First-principles data

According to LAK, a (110) slab of NbP (niobium monophosphide) (space group No. 109) (8.2 Å thick film) has an E_vac − E_VBM of 3.9 eV.
According to revPBE, zinc-blende cadmium(II) telluride(110) (11.4 Å thick film) has an E_vac − E_VBM of 5.1 eV. In the lab, the (110) surface of CdTe (F-43m) shows an ionisation energy of 5.78 eV ((110) face).
According to PBE0@PBE, Ca2OsH6(111) (space group No. 225) (8.3 Å thick film) has an E_vac − E_VBM of 5.1 eV.
According to DFT (PBE), ordered Si0.5Ge0.5(11-20) (space group No. 164) (slab thickness 7.9 Å, H-passivated) has an E_vac − E_VBM of 4.8 eV.
According to DFT (PBE), ordered ZnSe0.5Te0.5(11-20) (space group No. 160) (6.3 Å thick film) has an E_vac − E_VBM of 5.5 eV.
At the HSE06 hybrid DFT level, the (110) surface of rock-salt CaTe (space group Fm-3m) (11.1 Å film) shows an E_vac − E_VBM of 4.6 eV.
According to r2SCAN meta-GGA, a sheet of 2H-WTe2 (space group P63/mmc) (1 layer) has an E_vac − E_VBM of 4.8 eV.
At the r²SCAN+D3(BJ) level, a nanosheet of GaS (gallium monosulfide) (space group No. 166) (number of layers: 3) shows an E_vac − E_VBM of 6.0 eV. When GaS (P63/mmc) is measured, the ionisation energy is 6.5 eV (ultraviolet photoemission in ultrahigh vacuum).
According to DFT (PBEsol), a (11-20) slab of LaYO3 (lanthanum yttriate) (space group No. 156) (5.7 Å thick film) has an E_vac − E_VBM of 3.9 eV.
At the HSE06@PBE level, LiBGeO4(100) (space group No. 82) (9.1 Å thick film) shows an E_vac − E_VBM of 8.6 eV.
At the HSEsol level, a (010) slab of brookite (titanium(IV) oxide) (4.6 Å thick film) shows an E_vac − E_VBM of 9.3 eV. Measurements on TiO2 (anatase, I41/amd) find an ionisation energy of 7.3 eV (valence band maximum relative to vacuum).
According to HSE06@PBE, tetragonal lithium metaborate(110) (8.9 Å thick film) has an E_vac − E_VBM of 7.9 eV.
According to DFT-LDA, a nanosheet of LiGaCl4 (lithium tetrachlorogallate) (space group No. 12) (number of layers: 3) has an E_vac − E_VBM of 7.9 eV.
According to DFT (PBEsol), ordered PbZr0.5Ti0.5O3(010) (space group No. 38) (8.0 Å thick film) has an E_vac − E_VBM of 5.4 eV.
At the DFT (PBEsol) level, a nanosheet of GaTe (gallium monotelluride) shows an E_vac − E_VBM of 5.4 eV.
At the revTPSS level, B2 caesium chloride(110) (8.6 Å thick film) shows an E_vac − E_VBM of 5.4 eV. In experiments on CsCl (Pm-3m), the ionisation energy is 7.71 eV (photoelectric threshold).